First-principles data

Task: estimate the r2SCAN meta-GGA result for orthorhombic CuSn2Te3 (Immm) (same cell size and shape as AgSn2Te3).
Answer: electronic DOS in a window of about ±0.2 eV centered on the Fermi energy 0.437 states/eV per atom

Q: What does DFT-LDA give for orthorhombic MnSeO4 (manganese selenate) (Cmcm)?
A: The maximum local spin moment is 4.331 Bohr magnetons.
In experiments on MnSeO4 (Cmcm), the ordered moment is 4.76 μB (α, NiSO4 type, for Mn, 5 K, neutron diffraction).

Task: estimate the r2SCAN meta-GGA result for rhombohedral Cd5Mg2Te7 (R3m) (-2.4% uniaxial deformation along [0001]).
Answer: lattice parameter a 4.653 Å, unit cell dimension c 77.16 Å, density 5.178 g cm⁻³, mean distance to the closest neighbouring atom 2.804 Å, d_min(Cd–first shell) 2.818 Å and longest Cd–X distance (X = first-shell neighbor) 2.833 Å

Task: estimate the r2SCAN meta-GGA result for trigonal Ti3SbO2 (P-3m1) (under 12 GPa).
Answer: calculated band gap 0.00 eV

Task: estimate the HSE06 hybrid DFT result for tetragonal TlHBr2 (I4/mcm).
Answer: formation energy from the elements -0.65 eV/atom

Task: estimate the rev-vdW-DF2 result for trigonal TaMo2S5Te (P3m1).
Answer: formation energy from the elements -0.93 eV/atom

Task: estimate the r²SCAN-L result for orthorhombic Sc5SeS4 (Immm) (-1.5% uniaxial deformation along [100]).
Answer: electronic DOS in a window of about ±0.2 eV centered on the Fermi energy 0.582 states/eV per atom

Q: What does r²SCAN+D3(BJ) give for WC-type molybdenum phosphide (-1% equibiaxial strain in (11-20))?
A: The calculated band gap is 0.00 eV.
Measurements on unstrained MoP (P-6m2) find a band gap of 0 eV (a metal, no gap).

Task: estimate the DFT-LDA result for monoclinic CaIn2I4 (C2/m).
Answer: directional harmonic mean hole mass ⟨1/m_h*⟩⁻¹ 2.109 m_e, G_VRH 7.16 GPa, Hill-averaged Young's modulus 18.96 GPa, Poisson's ratio from the Hill-averaged bulk and shear moduli 0.324 and longitudinal acoustic velocity (polycrystalline average) 2.322 km/s

Task: estimate the PET-OMAD-S (machine-learned potential) result for Sn4PbGe3Se2Te6 (Pm).
Answer: formation energy from the elements -0.25 eV/atom

Task: estimate the SevenNet-0 (machine-learned potential) result for Y4Ta2O11 (P-1).
Answer: B_0 165 GPa

Q: What does DFT (PBEsol) give for cubic Ba2PtNiS6 (Fm-3m) (under 1 GPa)?
A: The V/N is 20.2 A^3/atom.

Task: estimate the r²SCAN+D3(BJ) result for triclinic C3H5NTe2 (P-1).
Answer: density 3.099 g cm⁻³, mean distance to the closest neighbouring atom 1.279 Å, lattice parameter a 5.761 Å, lattice constant b 7.236 Å, unit cell dimension c 8.577 Å and average distance from the Te site to the atoms in its nearest-neighbour shell 2.106 Å

Task: estimate the DFT (PBEsol) result for hexagonal SiSn (P63mc).
Answer: c33 130.9 GPa, c44 32.13 GPa, Poisson's ratio from the Hill-averaged bulk and shear moduli 0.243, empirically predicted hardness H_V 5.796 GPa, longitudinal acoustic velocity (polycrystalline average) 4.996 km/s and isotropic aggregate V_S 2.910 km/s

Q: What does PET-OMAD-S+D3(BJ) (machine-learned potential) give for rhombohedral GaS (gallium(II) sulfide) (R-3m) (+2.4% uniaxial deformation along [11-20])?
A: The V/N is 20.5 A^3/atom.
Experiment gives unstrained GaS (P63/mmc) a volume of 21.57 Å³/atom (diffraction).

Q: What does HSE06 hybrid DFT give for CuAl2-type dichromium boride (+2% equibiaxial strain in (001))?
A: The V/N is 9.3 A^3/atom.
As measured, unstrained Cr2B (I4/mcm) has a volume of 9.67 Å³/atom (diffraction).

Task: estimate the DFT (PBEsol) result for monoclinic Hg2Be3Se3Te2 (Cm) (+2% uniaxial deformation along [010]).
Answer: calculated band gap 0.61 eV

Q: What does TPSSh give for monoclinic Na2LaYS4 (P2/m)?
A: The calculated band gap is 3.13 eV.

Task: estimate the PET-MAD-S 1.6 (machine-learned potential) result for orthorhombic In5N2PAs2 (Imm2).
Answer: minimum optical phonon frequency ω_min at the Γ point (imaginary modes negative) 51.66 cm⁻¹

Q: What does HLE17 give for rhombohedral CaAsO3 (R-3)?
A: The median optical transition energy is 6.285 eV.

Task: estimate the r²SCAN+rVV10+SOC result for LiSc2BiO6 (R3) (-1.5% biaxial strain in the (0001) plane).
Answer: calculated E_g (direct) 2.893 eV

Task: estimate the rVV10 result for tetragonal Mn5Si2Al (I4/mmm).
Answer: formation energy from the elements -0.25 eV/atom

Q: What does OFR2 give for trigonal Ge3Si4C5 (P3m1)?
A: The calculated band gap is 0.00 eV.

Task: estimate the B3LYP+SOC result for triclinic C2H18CdN2O12S2 (P-1) (under 1.5 GPa).
Answer: calculated E_g (direct) 7.029 eV

Task: estimate the r²SCAN+D3(BJ) result for orthorhombic C2H6Br5SeTa (Cmc21) (same cell size and shape as C2H6Cl5SeTa).
Answer: calculated E_g (direct) 2.183 eV

Q: What does DFT (PBEsol) give for LuIrFeB2 (I-4m2)?
A: The electronic DOS in a window of about ±0.2 eV centered on the Fermi energy is 0.677 states/eV per atom.

Q: What does DFT (PBEsol) give for orthorhombic Pb2GeO4 (lead orthogermanate) (Pnma)?
A: The minimum optical phonon frequency ω_min at the Γ point (imaginary modes negative) is -63.05 cm⁻¹.

Task: estimate the r2SCAN meta-GGA result for Sc3PtGaAl2SnGe (Ima2).
Answer: electronic DOS in a window of about ±0.4 eV centered on the Fermi energy 0.434 states/eV per atom

Q: What does SevenNet-0 (machine-learned potential) give for tetragonal BaYFe2O5 (P4/mmm)?
A: The V/N is 13.5 A^3/atom.
Measurements on it find a volume of 12.94 Å³/atom (diffraction).

Task: estimate the vdW-DF2 result for trigonal RbTlHg2Sb2 (P-3m1) (same cell size and shape as CsTlHg2Sb2).
Answer: c44 6.41 GPa, Poisson's ratio from the Hill-averaged bulk and shear moduli 0.275, longitudinal acoustic velocity (polycrystalline average) 2.044 km/s, isotropic aggregate V_S 1.138 km/s and θ_D^el 108.9 K

Task: estimate the r2SCAN meta-GGA result for UCdO4 (R-3m) (remark: without LO-TO splitting).
Answer: highest optical phonon frequency at Γ 659 cm⁻¹

Task: estimate the r²SCAN+rVV10 result for ZrSO (Pnma).
Answer: V/N 16.4 A^3/atom
When ZrSO (P213) is measured, the volume is 15.40 Å³/atom (diffraction).